CaTi2O4-type MgCr2O4: theory against experiment

Bulk modulus. Calculations give 169 GPa with vdW-DF2, 220 GPa with LDA, 167 GPa with RPBE, 205 GPa with r2SCAN, 218 GPa with HSE06+D3, 205 GPa with HSE06, 206 GPa with PBE0, 172 GPa with BLYP, 192 GPa with r²SCAN+U, Reuss's bound at 300 K, 177 GPa with PBE+U, 208 GPa with SCAN, 191 GPa with revPBE+D3, 183 GPa with PBE and 201 GPa with PBEsol. Experiment gives 185.4 GPa (with its pressure derivative fixed at 4, by x-ray diffraction under pressure).